Computed values

1. GaAl2AsP2 (space group Imm2): GGA-PBE shear modulus (VRH average) 45.37 GPa, VRH Young's modulus 113.4 GPa, ΔE_mix vs. Imm2 GaAl2P3 and Imm2 GaAl2As3 1.186 meV atom⁻¹
2. Y3ScB8 (space group #191): MACE-MPA-0 (machine-learned potential) shear modulus (VRH average) 140.6 GPa, VRH Young's modulus 329.6 GPa, elastic stiffness c11 390.2 GPa, elastic stiffness c12 59.38 GPa, elastic stiffness c13 75.40 GPa, elastic stiffness c33 309.9 GPa
3. Zn4SiGe3N8 (space group P1): PET-MAD-S 1.6 (machine-learned potential) shear modulus (VRH average) 83.34 GPa, VRH Young's modulus 214.9 GPa, maximum phonon frequency at Γ (simulation cell) 841.9 cm⁻¹, ΔE_mix vs. P21/c ZnGeN2 and P21/c ZnSiN2 3.591 meV atom⁻¹, Poisson's ratio from the Hill-averaged bulk and shear moduli 0.289, polycrystalline longitudinal sound velocity 7.137 km/s
4. ordered In0.25Ga0.75Se0.5S0.5 (space group #6): SevenNet-0+D3(BJ) (machine-learned potential) shear modulus (VRH average) 13.43 GPa, VRH Young's modulus 34.94 GPa
5. pyrite-type SnO2 (space group Pa-3): PET-OMAD-S (machine-learned potential) shear modulus (VRH average) 101.2 GPa, VRH Young's modulus 260.4 GPa, elastic stiffness c11 324.8 GPa, elastic stiffness c12 141.9 GPa, elastic stiffness c44 108.3 GPa, Poisson's ratio from the Hill-averaged bulk and shear moduli 0.286; vs lab value: SnO2 (P42/mnm): shear modulus = 101 GPa (single crystal, Voigt-Reuss-Hill average of ultrasonic elastic constants), Young's modulus = 233 GPa; SnO2 (rutile, P42/mnm): Poisson's ratio = 0.294 (298 K, Hill average from single-crystal constants, ultrasonic pulse)
6. Yb4S3O (space group #221): GGA-PBE (remark: doubtful) shear modulus (VRH average) 55.25 GPa, VRH Young's modulus 130.6 GPa, Poisson's ratio from the Hill-averaged bulk and shear moduli 0.181, polycrystalline longitudinal sound velocity 4.123 km/s, aggregate shear-wave velocity V_S 2.572 km/s, elastic Debye temperature θ_D 310.9 K
7. K2Y2SO3 (space group Pm): MACE-MPA-0 (machine-learned potential) shear modulus (VRH average) 30.50 GPa, VRH Young's modulus 77.45 GPa, maximum phonon frequency at Γ (simulation cell) 445.5 cm⁻¹, ΔE_mix vs. R-3m KYS2 and R-3m KYO2 71.24 meV atom⁻¹, Poisson's ratio from the Hill-averaged bulk and shear moduli 0.270, polycrystalline longitudinal sound velocity 5.171 km/s
8. Hf2ZrS4Se2 (space group #12): PET-OMat-S+D3(BJ) (machine-learned potential) shear modulus (VRH average) 26.86 GPa, VRH Young's modulus 65.42 GPa, Poisson's ratio from the Hill-averaged bulk and shear moduli 0.218
9. Y2GeI2 (space group C2/m): PBE+D3(BJ) shear modulus (VRH average) 16.86 GPa, VRH Young's modulus 41.77 GPa, Poisson's ratio from the Hill-averaged bulk and shear moduli 0.239
10. BaSrTiSnO6 (space group #82): rigid-ion Morse (force field) (remark: doubtful) shear modulus (VRH average) 90.59 GPa, VRH Young's modulus 228.6 GPa, maximum phonon frequency at Γ (simulation cell) 832.7 cm⁻¹, Poisson's ratio from the Hill-averaged bulk and shear moduli 0.262, polycrystalline longitudinal sound velocity 6.734 km/s, aggregate shear-wave velocity V_S 3.826 km/s
11. Rb4ClF3 (space group #221): SevenNet-0 (machine-learned potential) shear modulus (VRH average) 11.51 GPa, VRH Young's modulus 28.67 GPa, maximum phonon frequency at Γ (simulation cell) 188.0 cm⁻¹, ΔE_mix vs. Fm-3m RbF and Fm-3m RbCl 73.63 meV atom⁻¹, Poisson's ratio from the Hill-averaged bulk and shear moduli 0.245, polycrystalline longitudinal sound velocity 3.254 km/s
12. ordered Li4Au2GaAs0.5P0.5 (space group #6): PET-OMat-S (machine-learned potential) shear modulus (VRH average) 21.73 GPa, VRH Young's modulus 58.34 GPa, maximum phonon frequency at Γ (simulation cell) 404.5 cm⁻¹, ΔE_mix vs. R3m Li4Au2GaAs and R3m Li4Au2GaP 0.449 meV atom⁻¹